Calculated properties

Crystal; Symmetry; System; Method; Result; observed
fcc Cu; -; +1.6% uniaxial strain along [111]; LDA; "average DOS within approximately ±0.2 eV of the Fermi level 0.287 states/eV per atom; Fermi-surface average of v_F 11.19 10⁵ m/s; strain energy 1.617 meV atom⁻¹; σ (uniaxial, tension positive) 3.448 GPa"; -
ordered Mg0.5Zn0.5Cl2; -; isolated sheet; PBE; valence band maximum below the vacuum level 7.95 eV; -
β-Ag2Se; -; -0.75% biaxial strain in the (001) plane; PBEsol; average volume per atom 19.0 Å³/atom; unstrained Ag2Se (P212121): volume = 19.86 Å³/atom (290 K, diffraction)
MgTa2O6; P42/mnm; +0.8% uniaxial strain along [001]; PBEsol; "unit cell dimension a 4.717 Å; lattice parameter c 9.254 Å; density ρ 7.776 g cm⁻³; average nearest-neighbour interatomic distance 1.994 Å; smallest first-neighbour distance of magnesium 2.069 Å; maximum distance from Mg to its first-shell neighbors 2.116 Å"; unstrained MgTa2O6 (trirutile, P42/mnm): a = 4.713, c = 9.187 Å
Mn2 Ni3 Pd3; P-4m2; -; LDA; magnetic moment 1.11 μB/atom; -
ordered Ba0.5Sr0.5TiO3; Amm2; +2.4% biaxial strain in the (001) plane; HSE06; calculated lowest direct band-gap energy E_dir 3.772 eV; Ba0.5Sr0.5TiO3 (alloy, Pm-3m): smallest direct gap = 3.96 eV (film, optical transmittance)
ordered Cs0.5Li0.5Ta0.5Nb0.5O3; R3m; -; MACE-MPA-0 (machine-learned potential); bulk modulus K 88 GPa; -
Cl1 P1 Rb4; P-6m2; at 2 GPa; revPBE; calculated lowest direct band-gap energy E_dir 0.587 eV; -